First-principles data

| formula | space group | system | functional | remark | calculated min. direct gap [eV] | experiment |
|---|---|---|---|---|---|---|
| SrPtO₃ | Imma, no. 74 | ε_biax = +2% in the (100) plane, all other strains zero | AM05 | doubtful: the gap is so narrow that the bands may be crossed or inverted | 0.166 | - |
| BeZnSe2 | P-4m2 | +2% uniaxial strain along [001] | LDA+SOC | - | 1.959 | - |
| Pb4ZnS2Te3 | R3m | - | r²SCAN+rVV10 | - | 1.401 | - |
| krypton | P6₃/mmc, no. 194 | - | rVV10 | - | 6.751 | Kr (Fm-3m): band gap = 11.6 eV (exciton series limit in absorption and reflection) |
| ordered AlP₀.₂₅Sb₀.₇₅ | Amm2, no. 38 | - | mTASK | - | 1.743 | - |
| RbNaTeCl₆ | P312, no. 149 | -2.4% [1-100] uniaxial strain | HSE06 | - | 3.983 | - |
| In3Al2P3As2 | Imm2 | +2% biaxial strain in the (001) plane | optB86b-vdW | - | 0.668 | - |
| ordered GaP₀.₅Sb₀.₅ | P-4m2, no. 115 | - | HSE06 | - | 0.856 | - |
| orthorhombic perovskite strontium zirconium oxide | Pnma, no. 62 | ε_biax = +2% in the (001) plane, all other strains zero | HSE06 | - | 5.183 | - |
| KInO₂ | R-3m, no. 166 | - | B3LYP | - | 4.000 | - |
| CsSnFBr₂ | P2₁/m, no. 11 | P = 3 GPa | LDA | - | 2.654 | - |
| ordered CsK₁.₅Na₀.₅H₂F | C2, no. 5 | (001) biaxial strain, ε = +1.5% | HSE06 | - | 4.294 | - |